Simulation summary

Calculations on hexagonal IrV3Zr2 in P6_3/mmc, no. 194 with GGA-PBEsol yield a volume of 16.1 Å³/atom.
Calculations on monoclinic Hg5BeTe6 in Cm, no. 8 with HSEsol yield a calculated band gap of 0.36 eV.
Calculations on SnZnSeTe in Cm with r2SCAN+rVV10 yield a lattice constant a of 12.10 Å, a lattice constant b of 4.195 Å and a lattice constant c of 4.444 Å.
With vdW-DF3-opt2, we obtain for orthorhombic ZrTe5 in Cmcm, no. 63 a calculated gap between filled and empty levels of 0.000 eV.
Calculations on the (11-20) surface of InAl3As4 in P3m1 (6.1 Å film) with GGA-PBEsol yield a calculated band gap of 0.90 eV.
Calculations on monoclinic Co7PtSi3Ge in Pm, no. 6 with HSE yield a density of states within about 0.4 eV of the Fermi level of 0.199 states/eV per atom, a spin polarisation near the Fermi level of 14.41 % and a largest spin moment on one atom of 1.683 μB.
Calculations on a nickel-for-cobalt substitution (Ni_Co) in cubic ZnPtCoMn in F-43m, no. 216 (1 in 8) with PET-OMat-S (machine-learned potential) yield a substitution energy of -0.32 eV.
Calculations on a neutral O vacancy (site 6 of 8) in Mg2CdZnO4 in Pm (64-atom cell) with HSE yield a mean outward shift of the defect site's first shell of neighbours of -0.026 Å and a largest shift of a host atom of 0.458 Å.
Calculations on orthorhombic Ni2Cu2Pd4Mn in Imm2, no. 44 with GGA-PBEsol yield a density of 10.47 g/cm³, a mean distance to the nearest neighbour of 2.535 Å, a lattice constant a of 3.738 Å, a lattice constant b of 7.849 Å, a lattice constant c of 7.842 Å and a mean distance from Cu to its 12 nearest neighbours of 2.616 Å.
With GGA-PBEsol, we obtain for Sr4Po3S in Pm-3m an energy of formation of -1.56 eV/atom.
With r2SCAN+rVV10, we obtain for a two-dimensional (2D) nanosheet of monoclinic Bi2NiF8 in C2/m, no. 12 (1 layer) (remark: not the ground state) a net moment of 0.18 μB/atom.
Calculations on tetragonal Ca4Sr3 in I4/mmm, no. 139 with r2SCAN+rVV10 yield a volume of 47.8 Å³/atom.
With r²SCAN, we obtain for monoclinic Ag2RbCsSSe in Pm, no. 6 a mean electron mass of 0.47 m_e.
Calculations on monoclinic Al3GaP2Sb2(010) surface in Cm, no. 8 (10.3 Å film) with SevenNet-l3i5+D3(BJ) (machine-learned potential) yield a surface energy of 0.82 J/m2.
Calculations on tetragonal SnZn2AuSr(100) surface in I4mm, no. 107 (6.7 Å film) with r²SCAN yield a mean distance to the nearest neighbour of 2.742 Å, a distance between the film's outermost nuclei of 5.242 Å and a shortest distance between two atoms of 2.541 Å.
Calculations on a (010)-oriented film of ZnHf2Si (about 9 Å thick (on the ordered crystal's own axes)) with GGA-PBEsol yield a work function of 4.03 eV.
Calculations on tetragonal AgAu2Nb(110) surface in P4/mmm, no. 123 (6.1 Å film) with r²SCAN yield a work function of 4.55 eV.
Calculations on Au substituting for Cu in TiCuAl in I4mm (1 in 9) with HSE yield a density of states within about 0.4 eV of the Fermi level of 0.456 states/eV per atom.
With HSE03+SOC, we obtain for tetragonal Al2Pt2Ba(100) surface in P4/nmm, no. 129 (6.6 Å film) (remark: doubtful: it includes the strain energy of another functional's geometry) a surface energy of 0.83 J/m2.
With HSE06+SOC, we obtain for Ni substituting for Ga in wurtzite GaP in P63mc (1 in 18) a calculated widest gap near the Fermi level of 0.898 eV and a largest orbital moment on one atom, in size of 0.143 μB. Measurements on GaP (P63mc) find a band gap of 2.19 eV (nanostructure, film, 10 K, photoluminescence excitation).
Calculations on a titanium-for-iridium substitution (Ti_Ir) (site 1 of 2) in orthorhombic IrNb in Pmma, no. 51 (1 in 12) with r²SCAN yield a lattice constant a of 13.82 Å, a lattice constant b of 2.891 Å, a lattice constant c of 4.811 Å, a mean distance from the doped site to its 12 nearest neighbours of 2.878 Å and a change in volume per atom of 0.950 %.
Calculations on monoclinic Ni5MgAs2 in C2/m, no. 12 with PET-OMat-S (machine-learned potential) yield a volume of 13.5 Å³/atom.
Calculations on tetragonal AgCrTi2(110) surface in P4/mmm, no. 123 (8.5 Å film) with r2SCAN+rVV10 (remark: doubtful: it includes the strain energy of another functional's geometry) yield a surface energy of 2.26 J/m2.
Calculations on orthorhombic AlNiRu in Cmcm, no. 63 with GGA-PBEsol yield a volume of 12.5 Å³/atom.
With GGA-PBEsol, we obtain for a chlorine-for-oxygen substitution (Cl_O) (2-fold site) in orthorhombic VCdNaO4 in Cmcm, no. 63 (1 in 16) (remark: doubtful) a calculated widest gap near the Fermi level of 2.737 eV.
Calculations on tetragonal InBa3Se4Cl in I4/mcm, no. 140 with r²SCAN yield a lattice constant a of 8.606 Å and a lattice constant c of 15.21 Å. When it is measured, a = 8.536, c = 15.015 Å (153 K, diffraction).
With PET-OMat-S (machine-learned potential), we obtain for monoclinic Zn6Cd4TeS3Se6 in Pm, no. 6 an energy of formation of -0.65 eV/atom.
With DFT-LDA, we obtain for a platinum-for-iridium substitution (Pt_Ir) in tetragonal IrCrTi2 in P4/mmm, no. 123 (1 in 8) (remark: doubtful: it includes the strain energy of another functional's geometry) a substitution energy of 0.74 eV.
With r2SCAN+SOC, we obtain for the (110) surface of NbW5Mo4 in P4/mmm (8.9 Å film) a surface energy of 3.22 J/m2.
Calculations on monoclinic AuPd5(100) surface in C2/m, no. 12 (11.3 Å film) with GGA-PBEsol yield a surface energy of 1.57 J/m2.
Calculations on the (0001) surface of AmCl3 in P63/m (8.2 Å film) with MVS yield an ionization energy of 6.77 eV.
With r²SCAN, we obtain for cubic MnCs2Br6(110) surface in Fm-3m, no. 225 (11.2 Å film) a net moment of 0.33 μB/atom.